compound	space group	case	functional	remark	result	measured
WMo3S4Se4	P3m1, no. 156	-	PBE+D3(BJ)	-	lattice constant a 3.212 Å; lattice constant c 24.81 Å	-
YbMg2SbBi	P3m1, no. 156	K-on-Yb substitution (K_Yb), K doping level: 16.7%	DFT-PBE	4f levels left out	calculated widest gap near the Fermi level 0.774 eV; calculated gap between filled and empty levels 0.000 eV	-
(11-20)-oriented Zn4S3Se surface	P3m1, no. 156	3.8 Å slab	DFT (LDA)	-	mean distance to the nearest neighbour 2.233 Å; distance between the film's outermost nuclei 2.519 Å; shortest distance between two atoms 2.215 Å	-
rock-salt ZnO	Fm-3m	-	DFT-PBE	-	shear modulus (Hill average) 61.56 GPa; Young's modulus (Hill average) 164.3 GPa; elastic constant C11 219.6 GPa; elastic constant C12 138.5 GPa; elastic constant C44 81.42 GPa; Poisson's ratio (Hill average) 0.335	ZnO (P63mc): Poisson's ratio 0.348 (ceramic, 298 K, 1.8% porosity); ZnO (hexagonal, P63mc): Young's modulus 122 GPa (293 K, polycrystal average from single-crystal data); ZnO (wurtzite, P63mc): shear modulus 46 GPa (single crystal, average computed from measured stiffnesses)
Co4Cu3Ag	P-6m2, no. 187	-	optB86b-vdW	-	net moment 0.77 μB per atom	-
yttrium niobate (YNbO4)	P2/c, no. 13	(001) face, 10.5 Å slab	DFT-PBEsol	-	surface energy 1.02 J/m²	-
(11-20)-oriented AuAg3 surface	R-3m, no. 166	8.6 Å slab	EAM (force field)	-	surface energy 1.10 J/m²	-
ZrTiN2	R-3m, no. 166	neutral Zr vacancy (V_Zr), supercell of 32 atoms	DFT (r2SCAN)	-	density of states within about 0.4 eV of the Fermi level 0.313 states/eV per atom	-
TaMoSe3Te	P3m1, no. 156	I-on-Te substitution (I_Te), sublattice concentration 1/4	DFT-PBE	doubtful: it includes the strain energy of another functional's geometry	substitution energy -0.46 eV	-
NbMoS4	Cm, no. 8	nanosheet, 2 monolayers	r2SCAN+D3(BJ)	-	mean distance to the nearest neighbour 2.419 Å; height between the outermost atoms 9.144 Å; mean spacing of the layers 6.026 Å	-
Ba2Sn	Pnma	(010) surface, 5.7 Å film	DFT-PBE	-	mean distance to the nearest neighbour 3.421 Å; distance between the film's outermost nuclei 3.278 Å; shortest distance between two atoms 3.421 Å	-
GaAlO3	R3c, no. 161	neutral Al-on-Ga antisite defect (Al_Ga), supercell of 40 atoms	optB88-vdW	-	calculated widest gap near the Fermi level 4.061 eV; calculated gap between filled and empty levels 4.061 eV	GaAlO3 (alloy, R-3c): band gap 6.45 eV (film, XPS energy-loss onset)